{"compound": "tetragonal yttrium niobate", "system": "biaxially strained by +2% in the (001) plane", "method": "LDA", "cell volume per atom [Å^3/atom]": 12.1, "observed": "unstrained YNbO4 (C2/c): volume 12.36 Å³/atom (diffraction)"}
{"compound": "intermetallic TiTa2Mo", "space_group": "Fm-3m", "method": "PBEsol", "cell volume per atom [Å^3/atom]": 16.5}
{"compound": "ordered Zr0.5Hf0.5Ga2", "space_group": "P6/mmm", "method": "PET-OMat-S (machine-learned potential)", "E_f [eV/atom]": -0.37}
{"compound": "scandium tin antimonide Sc2SnSb", "space_group": "Cmcm", "method": "r2SCAN", "density of states within about 0.2 eV of the Fermi energy [states/eV per atom]": 0.371, "arithmetic mean of the Voigt and Reuss shear moduli [GPa]": 37.31, "polycrystalline Young's modulus (Hill) [GPa]": 95.31, "Voigt-Reuss-Hill Poisson ratio ν_VRH": 0.277, "polycrystalline longitudinal elastic wave velocity vl [km s⁻¹]": 4.666, "transverse sound velocity vt of the polycrystalline aggregate [km s⁻¹]": 2.591}